Task: estimate the PET-OMAD-S (machine-learned potential) result for L12 LuAl3 [Pm-3m].
Answer: polycrystalline longitudinal sound velocity 4.804 km/s, aggregate shear-wave velocity V_S 3.034 km/s and Debye temperature from elastic constants 379.6 K

Measurements on Mg0.5Zn0.5O (alloy, P63mc) find a band gap of 4.5 eV (film).
Q: What does GW (G0W0 from PBE) give for rhombohedral ordered Mg₀.₅Zn₀.₅O [R3m] (+2% biaxial strain in the (10-10) plane)?
A: The calculated minimum direct energy gap is 3.034 eV.

Q: What does DFT (PBEsol) give for orthorhombic CrW₃C₂N₂ [Fmm2] (+1.2% biaxial strain in the (001) plane)?
A: The cell length a is 5.609 Å, the b lattice parameter is 5.734 Å, the cell length c is 9.787 Å, the density is 13.83 g/cm³, the average nearest-neighbour interatomic distance is 2.147 Å and the distance from nitrogen to the closest atom in its first coordination shell is 2.150 Å.

Q: What does GW (G0W0 from PBE) give for orthorhombic PbTiO₃ [Amm2] (on the lattice of BaTiO3)?
A: The calculated bandgap energy is 3.80 eV.

Task: estimate the DFT (r2SCAN) result for Cs2TiF6 [P-3m1] (+2.4% uniaxial strain along [1-100]).
Answer: ⟨ε_⊥⟩ -0.792 %

Experimentally, unstrained H4NF (solid, P63mc) has a refractive index of 1.315 (at 589 nm).
Task: estimate the DFT (r2SCAN) result for hexagonal H₄NF [P6₃mc] (-1% biaxial strain in the (0001) plane).
Answer: wavenumber of the lowest-lying optical phonon at the Brillouin zone centre (negative if imaginary) 55.98 cm-1, orientationally averaged electronic relative permittivity ε_r,∞ 1.744, direction-averaged n(0) 1.321 and linear birefringence (e-ray index minus o-ray index) 0.002

Task: estimate the EAM (force field) result for orthorhombic TiTaAl₄ [F222] (remark: without LO-TO splitting).
Answer: highest phonon wavenumber at q = 0 (without LO–TO splitting) 294 cm-1

Q: What does PBE+D3(BJ) give for orthorhombic W₃ReS₈ [Pmm2] (+1.2% uniaxial strain along [001])?
A: The V/N is 17.5 Å^3/atom.

Task: estimate the PET-OMat-S (machine-learned potential) result for orthorhombic InAlAsP [Pmm2].
Answer: V/N 24.8 Å^3/atom

Task: estimate the DFT (PBE) result for trigonal ordered Ga₀.₅Al₀.₅P [P3m1] (P3m1 order with 25% unlike pairs).
Answer: formation energy per atom -0.52 eV/atom

Experiment gives CuIr2S4 (Fd-3m) a volume of 17.05 Å³/atom (295 K, diffraction).
Task: estimate the PET-OMat-S (machine-learned potential) result for cubic CuIr₂S₄.
Answer: V/N 17.4 Å^3/atom

Q: What does revPBE give for trigonal Ag₂ScAlO₄ [P-3m1]?
A: The V/N is 13.1 Å^3/atom.